{"compound": "AuKNaAs", "space_group": "No. 40", "method": "SCAN+rVV10", "hole conductivity effective mass (directional harmonic mean) [m₀]": 0.695}
{"compound": "W5V3", "space_group": "No. 229", "method": "PET-OMat-S (machine-learned potential)", "G_VRH [GPa]": 82.13, "E_Hill [GPa]": 222.4, "C11 [GPa]": 388.1, "C12 [GPa]": 187.0, "C44 [GPa]": 71.73, "Poisson's ratio from the Hill-averaged bulk and shear moduli": 0.354}
{"compound": "Mo2W", "space_group": "No. 2", "system": "+1.5% biaxial strain parallel to (010)", "method": "EAM (force field)", "remark": "without LO-TO splitting", "highest optical phonon frequency at Γ [cm⁻¹]": 276}
{"compound": "Ca4Sc6O13", "space_group": "I-43m", "method": "MACE-MPA-0 (machine-learned potential)", "bulk modulus [GPa]": 67}
{"compound": "PtO2 (platinum dioxide)", "space_group": "No. 186", "system": "+2% (0001) biaxial strain, out-of-plane dimension fixed", "method": "B3LYP", "calculated E_gap [eV]": 2.98, "observed": "PtO2 (P-3m1): band gap 1.3 eV (film, optical)"}
{"compound": "Al3SeS", "space_group": "P2/m", "method": "DFT (LDA)", "formation energy per atom [eV per atom]": -0.44}
{"compound": "Hf3Ru2Ni", "space_group": "P4/mmm", "method": "SevenNet-l3i5 (machine-learned potential)", "average volume per atom [Å^3/atom]": 16.9}
{"compound": "InBiO4", "space_group": "Cmmm", "method": "HISS", "calculated E_gap [eV]": 2.19}
{"compound": "Ga2Rh3Nb", "space_group": "No. 123", "method": "MS2", "remark": "doubtful: it includes the strain energy of another functional's geometry", "formation energy per atom [eV per atom]": -0.71}
{"compound": "Ga4BAs5", "space_group": "No. 160", "system": "-1% [11-20] uniaxial strain", "method": "PBE0", "calculated minimum direct energy gap [eV]": 1.281, "E_strained − E_unstrained [meV per atom]": 0.893, "stress along the uniaxial loading direction (positive for tension) [GPa]": -1.368}
{"compound": "LuBaO6I", "space_group": "No. 149", "system": "+3% (0001) biaxial strain, out-of-plane dimension fixed", "method": "BLYP", "calculated minimum direct energy gap [eV]": 0.948}
{"compound": "Mg2BrI3", "space_group": "No. 6", "system": "-3% [010] uniaxial strain", "method": "DD-r2SCANH", "calculated E_gap [eV]": 5.55}